DFT results

crystal, space group, system, functional, remark, result, expt.
SrCdPF, P4/nmm, on the lattice of BaCdPF, PBE, without LO-TO splitting, highest zone-center phonon 268 cm⁻¹, -
ScPb2TaO6, Amm2, -, MACE-MPA-0 (machine-learned potential), -, shear modulus (Hill average) 52.05 GPa; Young's modulus (Hill average) 133.8 GPa, -
CuPt-ordered InGaP2, R3m, -0.75% biaxial strain in the (0001) plane, mBJ, -, electron effective mass 0.15 electron masses, "InGaP2 (partially ordered, R3m): electron mass = 0.08 m_e (film, from linear shift of interface free-electron to acceptor line in GaAs/InGaP2 heterostructure, magneto-photoluminescence)"
Ga3AsSb2, "Imm2, No. 44", -, revPBE+D3(BJ), -, volume 26.4 Å³ per atom, -
Na2MnGeS4, "I-42m, No. 121", -3.6% biaxial strain in the (110) plane, PBEsol, -, lattice constant a 7.107 Å; lattice constant c 5.988 Å; density 3.321 g/cm³; mean distance to the nearest neighbour 2.426 Å; shortest distance from S to its first shell of neighbours 2.226 Å; longest distance from S to its first shell of neighbours 2.399 Å, -
LiMnPO4, "P-42c, No. 112", -, SevenNet-l3i5 (machine-learned potential), -, volume 13.2 Å³ per atom, LiMnPO4 (Pnma): volume = 10.81 Å³/atom (diffraction)
alpha-Ti, P63/mmc, -, PBEsol, -, elastic constant C13 82.42 GPa; elastic constant C33 199.3 GPa; elastic constant C44 41.87 GPa; Poisson's ratio (Hill average) 0.332; longitudinal speed of sound in a polycrystal 6.150 km/s; transverse speed of sound in a polycrystal 3.086 km/s, "C13 = 69 GPa (hcp, single crystal, 298 K), C33 = 180.7 GPa (single crystal, 300 K), C44 = 46.7 GPa (single crystal, 300 K), Poisson's ratio = 0.33 (α (hcp), 293 K), longitudinal speed of sound = 6.07 km/s (polycrystal, 295 K), transverse speed of sound = 3.12 km/s"
Ba2Pd7Hg3O14, "C2/m, No. 12", +2.4% uniaxial strain along [001], PBE, -, lattice constant a 10.67 Å; lattice constant b 6.344 Å; lattice constant c 11.24 Å; density 8.058 g/cm³; mean distance to the nearest neighbour 2.097 Å; shortest distance from Hg to its first shell of neighbours 2.067 Å, -
CrMoN2, "P-3m1, No. 164", +3% biaxial strain in the (0001) plane, PET-MAD-S 1.6 (machine-learned potential), -, volume 9.4 Å³ per atom, -
InGa3O6, "Cm, No. 8", "+2.4% uniaxial strain along [001], other dimensions held", PBE, doubtful: the differences between the cells may be largely numerical noise or rounding, hole mass (harmonic mean over directions) 3.836 m_e, -
MgGdNi4, "F-43m, No. 216", -, LAK, -, spin polarisation near the Fermi level -36.59 %; largest spin moment on one atom 6.715 μB, -
SmV4Cu3O12, "C2/m, No. 12", -, PBE+U, -, formation energy -2.20 eV per atom, -